Calculated properties

Crystal & Space group & System & Functional & Average volume per atom [Å³ per atom] & lab value \\
\hline
BaN2 & C2/c & - & r²SCAN & 18.5 & volume 18.39 Å³/atom (295 K, diffraction) \\
Sr2Li2HfSe5 & C2/m & - & HSE & 24.5 & - \\
GaBNAs & P-6m2 & - & r2SCAN+D3(BJ) & 16.1 & - \\
NaHgSe & C2/m & - & r²SCAN & 28.6 & - \\
PbSnZn2Te4 & C2/m & - & PET-MAD-S 1.6 (machine-learned potential) & 28.1 & - \\
NbZnPt2 & P4/mmm & - & r2SCAN+SOC & 15.5 & - \\
BaPtAuIn & R3m & - & r2SCAN-L & 27.0 & - \\
InScAlN3 & C2/m & - & GGA-PBEsol & 10.7 & - \\
Pd3Ni3CuAu2In3 & P-1 & - & HSE & 15.2 & - \\
InGa2BAs2P2 & Cm & - & HSEsol+SOC & 19.9 & - \\
Cu2HgPbS4 & I-42m & (001) plane strained biaxially by +1% & r²SCAN & 22.3 & - \\
cubic spinel ZnGa2O4 & - & -1.5% uniaxial strain parallel to [111] & r2SCAN+D3(BJ)-ATM & 10.2 & - \\
SnSe2 & R-3m & - & r2SCAN+D3(BJ) & 26.7 & SnSe2 (P-3m1): volume 25.74 Å³/atom (diffraction) \\
La6LuScO2 & Fm-3m & - & r²SCAN & 27.2 & - \\
AgCuAl2 & Pmmm & - & PET-OMAD-S (machine-learned potential) & 14.6 & - \\
K4H4TeSSe2 & Cm & - & HSE12s & 27.2 & - \\
LaYO3 & P6_3/mmc & - & GGA-PBEsol & 16.3 & - \\
Ti4PtAg & P4/mmm & - & r2SCAN+SOC & 16.6 & - \\
Ag2CuSnS4 & I-4 & - & GGA-PBEsol & 21.5 & - \\
ScHf3C2S2 & P3m1 & - & HSE12s & 14.9 & - \\
Y2Co2RhGe & C2/m & - & vdW-DF3-opt2 & 16.1 & - \\
V3W2Al & P4/mmm & - & r2SCAN+SOC & 14.4 & - \\
MgCo3Al2 & P4/mmm & - & SCAN & 11.8 & - \\
BaAuGa2Si & I4mm & - & MS-PBEl & 21.9 & - \\